According to r2SCAN, tetragonal Rb₂CoH₅ in P4/mmm, tetragonal has a total magnetic moment per atom of 0.0 μ_B/atom.
At the a sum over the Fermi surface (r2SCAN on LDA's structure, without spin-orbit coupling) level, tetragonal Ta₃Au₇Cd₆ in P4/mmm, tetragonal shows an average plasma frequency of 5.30 eV, a smallest principal plasma frequency of 2.46 eV, a largest principal value of the plasma frequency tensor of 6.26 eV, a root mean square Fermi velocity of 7.86 10⁵ m/s, a product of bulk resistivity and electron mean free path of 14.5 10⁻¹⁶ Ω m² and a resistivity times electron mean free path along the axis where the product is smallest of 10.6 10⁻¹⁶ Ω m².
According to r2SCAN, tetragonal RuCu₂AlSi in I4mm, tetragonal has a total magnetic moment per atom of 0.0 μ_B/atom.
At the r2SCAN+rVV10 level, beta-Ag₂CdI₄ in I-4, tetragonal shows a theoretical density of 5.45 g/cc, a ΔE vs. competing phases of 18 meV atom⁻¹ and an atomization energy per atom of 2.37 eV/atom.
At the PBE level, cubic TiCu₄In in F-43m, cubic shows a cell volume per atom of 14 A^3/atom.
According to HSE06, orthorhombic TlNbWO₆ in Imma, orthorhombic has a theoretical minimum vertical gap between the valence and conduction bands of 4.30 eV.
According to HSE06, cubic CuBC₄N₄ in P-43m, cubic has a theoretical E_g of 4.8 eV.
At the PBE level, monoclinic NaBiO₂ in C2/c, monoclinic shows a cell volume per atom of 16 A^3/atom. Experimentally, NaBiO2 (C2/c) has a volume of 15.60 Å³/atom (diffraction).
According to r2SCAN, orthorhombic CdCrS₂ in I2₁2₁2₁, orthorhombic has an effective hole mass m_h* along the direction of largest mass of 3.88 m_e, a separation ΔE between the top valence band and the next lower band at the hole band edge of 0.16 eV, a minimum CB to CB+1 separation ΔE_min around the CBM of 0.57 eV and a smallest energy separation to the next band among states near the valence band maximum of 0.10 eV.
At the r2SCAN+rVV10 level, tetragonal Sr₄SiAs₄ in I-42m, tetragonal (non-spin-polarized) shows a cell volume per atom of 29 A^3/atom.
At the r2SCAN level, orthorhombic BaHf₂GeS₆ in Pmc2₁, orthorhombic shows a total magnetic moment per atom of 0.0 μ_B/atom.
At the r2SCAN level, LiMgF3 in R-3 shows a cell volume per atom of 10 A^3/atom.
At the r2SCAN+rVV10 level, orthorhombic TlPb₂S₂Cl in Cmme, orthorhombic shows a cell volume per atom of 28 A^3/atom.
At the r2SCAN level, rhombohedral BaAl₂O(BO₃)₂ in R32, rhombohedral shows a total magnetic moment per atom of 0.0 μ_B/atom.
According to HSE06, tetragonal SbOI in P4/nmm, tetragonal has a theoretical E_g of 1.9 eV.
According to evGW0 from PBE, monoclinic K₄H₃(OH) in Cm, monoclinic has a lowest direct quasiparticle bandgap at the evGW₀ level of 6.91 eV.
According to r2SCAN, hexagonal TaH₂ in P6₃mc, hexagonal has a cell volume per atom of 8 A^3/atom.
According to r2SCAN, Sr2ZnBeF8 in P21 has a cell volume per atom of 14 A^3/atom.
At the r2SCAN+rVV10 level, monoclinic TiMoO₂(PO₄)₂ in C2/c, monoclinic shows an enthalpy of formation of -2.5 eV/atom.
According to PBEsol with the coupling to phonons, hexagonal AgTaS₂ in P-6m2, hexagonal has an electronic specific heat coefficient γ of 2.64 mJ/(mol K²).
According to r2SCAN, Zr4InC2S in P-6m2 has a lowest principal value of ρ_e-ph at 300 K from the r2SCAN functional of 15.32 μΩ-cm, a resistivity anisotropy ρ_max/ρ_min (r2SCAN) of 2.96, a Ziman resistivity ρ_e-ph at T = 77 K (r²SCAN) of 2.37 μΩ-cm, a temperature coefficient of the phonon-limited resistivity at 300 K in r2SCAN of 0.40 % per K, a Drude relaxation time at 300 K (r2SCAN) of 27.8 fs and a ħω_p (r²SCAN) of 2.99 eV.
According to r2SCAN+rVV10, hexagonal Ba₂NiTiO₅ in P6₃/mmc, hexagonal has a theoretical density of 5.33 g/cc, a ΔE vs. competing phases of 148 meV atom⁻¹ and an atomization energy per atom of 5.90 eV/atom.
At the r2SCAN level, the (013) surface of WNiB2 in Pmma (no spin) shows a workfunction of 4.8 eV.
At the r2SCAN level, trigonal CaZn₂As₂ in P-3m1, trigonal shows an effective hole mass m_h* along the direction of largest mass of 0.59 m_e, a separation ΔE between the top valence band and the next lower band at the hole band edge of 0.00 eV, a minimum CB to CB+1 separation ΔE_min around the CBM of 0.67 eV, a smallest energy separation to the next band among states near the valence band maximum of 0.00 eV and an average effective mass of the heavier carrier of 0.33 m_e.
At the r2SCAN level, CrB-type CaSi shows a smallest principal plasma frequency of 1.93 eV, a largest principal value of the plasma frequency tensor of 3.32 eV, a root mean square Fermi velocity of 4.33 10⁵ m/s, a product of bulk resistivity and electron mean free path of 31.0 10⁻¹⁶ Ω m², a resistivity times electron mean free path along the axis where the product is smallest of 22.0 10⁻¹⁶ Ω m² and a highest ρλ among the transport axes of 51.8 10⁻¹⁶ Ω m².
According to r2SCAN, hexagonal Lu₃Pd₂CuAl₃ in P-62m, hexagonal has a total magnetic moment per atom of 0.0 μ_B/atom.
According to r2SCAN+rVV10, monoclinic Li₄Ge₃Te₆ in C2, monoclinic (remark: without LO-TO splitting) has a highest Γ-point phonon frequency of 289 1/cm.
According to r2SCAN, KLiSO4 in P31c has an enthalpy of formation of -2.1 eV/atom.
At the HSE06 with spin-orbit coupling level, rhombohedral SnPo in R-3m, rhombohedral shows a SOC-included electronic gap at the HSE06 level of 0.00 eV, a signed inversion gap at the HSE06 level (positive if normal, negative if inverted) of -0.87 eV and a topological energy gap from the HSE06 hybrid functional of 0.00 eV.
At the r2SCAN level, KLi2Zn2Si2 in R-3m shows a theoretical density of 2.81 g/cc, a ΔE vs. competing phases of 59 meV atom⁻¹, an atomization energy per atom of 2.51 eV/atom and an electronic density of states at the Fermi level N(E_F) of 0.40 per eV per atom.
According to rev-vdW-DF2, triclinic Hg₃HfCl₆ in P-1, triclinic has an enthalpy of formation of -1.3 eV/atom.
At the HSE06+D3 level, orthorhombic Ba₂InSbSe₅ in Cmc2₁, orthorhombic shows a cell volume per atom of 29 A^3/atom. Experimentally, it has a volume of 29.56 Å³/atom (153 K, diffraction).